[PET-MAD-S 1.6 (machine-learned potential)] HfCrFe2 intermetallic (No. 123) (remark: without LO-TO splitting): maximum zone-center phonon frequency (no LO-TO splitting) = 290 cm^-1
[Tersoff (force field)] ordered Ge0.25Si0.75 (No. 11), at 4.5 GPa (remark: without LO-TO splitting): maximum zone-center phonon frequency (no LO-TO splitting) = 561 cm^-1; vs experiment: Ge0.25Si0.75 (diamond-type random alloy, Fd-3m): highest zone-centre phonon 502 cm⁻¹ (film, 300 K, Raman scattering)